r2SCAN gives Cs₂Al₂N₂S in C2/m a crystal density of 4.322 g/cm3, an avg. NN distance rNN of 2.353 angstrom, a lattice parameter along the a axis of 12.55 angstrom, a lattice parameter b of 3.442 angstrom, a cell length c of 8.680 angstrom and an interaxial angle β in the conventional cell of 128.9 deg.
rVV10 gives Ca₂GeI₆ in R3̄m a conduction-band effective mass of 0.36 m_0.
BEEF-vdW predicts that LaPt2Si2 in I4/mmm has a density of states within about 0.2 eV of the Fermi energy of 0.595 states/eV per atom.
PBEsol gives KLi₂Ag₂NBr₂ in R3̄m a volume per atom of 19.6 A^3/atom.
r2SCAN predicts that C49 hafnium disilicide has a theoretical band gap of 0.00 eV. In the lab, it shows a band gap of 0 eV (metallic, no gap).
HSE06 predicts that lanthanum hafnium oxide in C2/m (on the lattice of La2Ti2O7) has a theoretical lowest direct band-gap energy E_dir of 5.410 eV.
r2SCAN gives Cd₂SnPbGe₂P₂As₂ in P1 a lattice parameter along the a axis of 6.379 angstrom, a lattice parameter b of 6.551 angstrom, a cell length c of 6.651 angstrom, a crystal density of 6.144 g/cm3, an avg. NN distance rNN of 2.524 angstrom and a minimum first-shell coordination distance d_min of P of 2.422 angstrom.
PBEsol gives YSc₂In₂N₅ in I4/mmm (remark: without LO-TO splitting) an ω_max(Γ) of 605 1/cm.
AM05 gives ordered Pt₂Ge₀.₅Si₀.₅ in P4/mmm a volume per atom of 15.8 A^3/atom.
HSE06 gives Al2S3 in Pbcn a theoretical lowest direct band-gap energy E_dir of 3.850 eV. In experiments on Al2S3 (α, P61), the band gap is 4.1 eV (300 K).
MACE-MPA-0 (machine-learned potential) predicts that LiSb₃O₄Cl₂ in Amm2 (+2% biaxial strain in the (100) plane) has a strain energy of 4.222 meV per atom and an average in-plane stress (tensile positive) of 1.926 GPa.
PBEsol gives Sc₂ZrAg₃ in P4/mmm a C33 of 122.3 GPa, a C44 of 46.22 GPa, a Drude ħω_p (rms average over x, y and z) of 4.373 eV, an ab-plane unscreened plasma frequency of 4.596 eV, a c-axis Drude plasma frequency of 3.890 eV and a direction-averaged ρλ of 10.19 10⁻¹⁶ Ω m².
LAK gives titanium diboride in I4₁/amd a volume per atom of 8.6 A^3/atom. As measured, TiB2 (P6/mmm) has a volume of 8.59 Å³/atom (diffraction).
N12-SX predicts that Hf₂SnSTe₅ in Cm has a theoretical band gap of 0.00 eV.
LDA+U gives Rb₂CaCl₄ in I4/mmm a hole eff. mass (directional harmonic avg.) of 2.475 m_0.
PBEsol gives Ca₂PdCuAl₄ in Amm2 a ρ(300 K) of 17.0 μΩ·cm.